DFT results

compound & symmetry & system & measured & theory & remark & result \\
\hline
antiperovskite Co3MgC & Pm-3m & - & a = 3.802 Å (powder X-ray diffraction) & DFT (PBEsol) & - & cell parameter a 3.728 Å; D$_{calc}$ 6.833 g/cc; mean nearest-neighbour distance 2.018 Å; average distance between Co and its 2 nearest neighbours 1.864 Å \\
AuInSb$_2$ & Pmm2, no. 25 & constrained to the InGaSb$_2$ lattice & - & mBEEF & doubtful: the cells may differ in a second way, such as a distortion that only some of them made, so their differences needn't come from the stated change & electronic DOS in a window of about ±0.2 eV centered on the Fermi energy 0.437 states/eV per atom; average v$_F$ 9.355 10⁵ m/s \\
YSi2 & P6/mmm & - & - & DFT (PBEsol) & - & min. optical phonon freq. at Γ (imag. as negative) 137.3 1/cm \\
Al$_2$Te$_4$Se & I4/m, no. 87 & - & - & DFT (PBEsol) & doubtful & static relative permittivity 24.7 \\
Pd$_3$Pt$_6$ScY$_2$ & C2/m, no. 12 & (010) biaxial strain, ε$_∥$ = +1.5%, ε$_⊥$ = 0 & - & DFT-LDA & - & electronic DOS in a window of about ±0.4 eV centered on the Fermi energy 0.717 states/eV per atom \\
Ga$_5$P$_4$Sb & R3m, no. 160 & - & - & vdW-DF-cx & doubtful: it includes the strain energy of another functional's geometry & formation enthalpy -0.29 eV/atom \\
CsLi2AsBr6 & R-3 & - & - & optB88-vdW & - & bulk modulus B 18 GPa \\
Pb$_2$Na$_2$Se$_3$ & C2/m, no. 12 & - & - & PET-OMat-S (machine-learned potential) & without LO-TO splitting & highest optical phonon frequency at Γ 188 1/cm \\
PbMgCs$_2$Te$_4$ & I$\bar{4}$2m, no. 121 & - & - & GW (G₀W₀@HSE06) & - & calculated energy band gap 1.53 eV \\
Cs2Rb2BeAs2 & R-3m & - & - & DFT (PBEsol) & doubtful & static relative permittivity 9.0 \\
CrIrO$_4$ & Cmmm, no. 65 & - & - & r2SCAN+rVV10 & doubtful & electronic DOS in a window of about ±0.4 eV centered on the Fermi energy 0.322 states/eV per atom; spin polarisation near the Fermi level 19.78 %; maximum local spin moment 2.449 Bohr magnetons \\
AgHfGe & P$\bar{6}$m2, no. 187 & - & - & DFT (PBEsol) & - & formation enthalpy -0.26 eV/atom \\
AgLi$_2$Pd$_3$Sc$_6$ & Immm, no. 71 & - & - & r2SCAN meta-GGA & - & D$_{calc}$ 5.290 g/cc; mean nearest-neighbour distance 2.860 Å; cell parameter a 4.690 Å; unit cell dimension b 6.713 Å; cell parameter along the c axis 14.17 Å; average distance between Ag and its 8 nearest neighbours 2.887 Å \\
Ac$_4$AsPH$_4$Br$_2$ & C2/m, no. 12 & - & - & PET-MAD-S 1.6 (machine-learned potential) & - & transverse acoustic velocity v$_T$ in polycrystalline form 2.187 km s⁻¹; Debye temperature from elastic constants 253.5 K \\
Mg2SeTe & I-42d & -2.4% biaxial strain in the (001) plane & - & HSE06 hybrid DFT & - & calculated energy band gap 3.34 eV \\
tetragonal TiPbO$_3$ & P4mm, no. 99 & biaxial ε$_∥$ = +1.5%, (110) plane & - & r2SCAN meta-GGA & - & E$_{strain}$ 3.022 meV per atom; average in-plane normal stress (+ tensile, − compressive) 2.763 GPa \\
RuLa$_2$LiO$_6$ & P2$_1$/c, no. 14 & - & - & HSE06 hybrid DFT & not the ground state & formation enthalpy -2.55 eV/atom \\
Sc$_3$Se$_2$S & Immm, no. 71 & - & - & HSE12s & - & calculated energy band gap 0.00 eV \\
AuLaOS & Cmme, no. 67 & - & - & DFT-LDA & - & formation enthalpy -2.19 eV/atom \\
CsH2As & C2 & - & - & DFT (PBEsol) & - & hole eff. mass (directional harmonic avg.) 0.497 m_0; polycrystalline shear modulus in the Voigt-Reuss-Hill approximation 8.38 GPa; modulus of elasticity (Hill average) 20.62 GPa; Hill-averaged Poisson ratio 0.230; aggregate compressional wave velocity V$_P$ 2.465 km s⁻¹ \\
ZrV$_4$S$_5$Se$_5$ & P3m1, no. 156 & - & - & r2SCAN meta-GGA & - & electronic DOS in a window of about ±0.4 eV centered on the Fermi energy 0.525 states/eV per atom; spin polarisation near the Fermi level 80.62 %; maximum local spin moment 1.270 Bohr magnetons \\
BSF & R3m, no. 160 & - & - & rev-vdW-DF2 & - & V/N 13.8 A^3/atom \\
GaIn$_5$As$_6$ & P31m, no. 157 & - & - & r2SCAN meta-GGA & without LO-TO splitting & highest optical phonon frequency at Γ 241 1/cm \\
TlSiS$_3$ & P$\bar{3}$1m, no. 162 & - & - & r2SCAN+D4 & - & hole eff. mass (directional harmonic avg.) 1.300 m_0 \\